{"formula": "LuPdIn", "sg": "P-62m", "xc": "DFT (PBE)", "density of states within about 0.2 eV of the Fermi level [states/eV per atom]": 0.628}
{"formula": "CoIrPt2CuAl5", "sg": "Pm", "case": "on the lattice of CoIrNi2CuAl5", "xc": "DFT (PBE)", "density of states within about 0.2 eV of the Fermi level [states/eV per atom]": 0.300}
{"formula": "NbFeB", "sg": "P-62m", "xc": "MS2", "density of states within about 0.2 eV of the Fermi level [states/eV per atom]": 0.416, "spin polarisation near the Fermi level [%]": 65.28}
{"formula": "Nb3MoN4", "sg": "Pmm2", "case": "+3% uniaxial strain along [010]", "xc": "DFT (r2SCAN)", "density of states within about 0.2 eV of the Fermi level [states/eV per atom]": 0.289, "energy relative to the unstrained cell [meV/atom]": 20.46, "uniaxial stress, positive in tension [GPa]": 20.27}
{"formula": "TiTaCo6", "sg": "P4/mmm", "case": "+2.4% uniaxial strain along [100]", "xc": "SCAN", "density of states within about 0.2 eV of the Fermi level [states/eV per atom]": 0.692}
{"formula": "Pt3Cu", "sg": "Pmmm", "xc": "AM05", "density of states within about 0.2 eV of the Fermi level [states/eV per atom]": 1.332, "mean Fermi velocity [10⁵ m/s]": 2.746}
{"formula": "PtNiCu2Al4", "sg": "Pmmm", "case": "-1% biaxial strain in the (001) plane", "xc": "DFT (LDA)", "density of states within about 0.2 eV of the Fermi level [states/eV per atom]": 0.244}
{"formula": "NbSe2", "case": "sheet, +1% biaxial strain in its plane", "xc": "DFT (PBEsol)", "density of states within about 0.2 eV of the Fermi level [states/eV per atom]": 0.905, "energy relative to the unstrained cell [meV/atom]": 2.171, "mean in-plane stress, positive in tension [N/m]": 1.234}
{"formula": "C15 LuAl2", "case": "+1.5% biaxial strain in the (001) plane", "xc": "revPBE", "density of states within about 0.2 eV of the Fermi level [states/eV per atom]": 0.577}
{"formula": "cubic potassium trifluorocobaltate(II)", "xc": "DFT (LDA)", "density of states within about 0.2 eV of the Fermi level [states/eV per atom]": 0.898, "spin polarisation near the Fermi level [%]": -99.92, "largest spin moment on one atom [μB]": 2.557, "expt.": "ordered moment 3.33 μB (powder, for Co, neutron diffraction)"}
{"formula": "WMoGe2Si2", "sg": "Cm", "case": "+2.4% biaxial strain in the (010) plane, other dimensions held", "xc": "DFT (PBEsol)", "density of states within about 0.2 eV of the Fermi level [states/eV per atom]": 0.202, "energy relative to the unstrained cell [meV/atom]": 24.05, "mean in-plane stress, positive in tension [GPa]": 10.68}
{"formula": "TaW2", "sg": "Fmmm", "case": "+2.4% uniaxial strain along [001], other dimensions held", "xc": "SCAN", "density of states within about 0.2 eV of the Fermi level [states/eV per atom]": 0.433, "mean Fermi velocity [10⁵ m/s]": 8.105}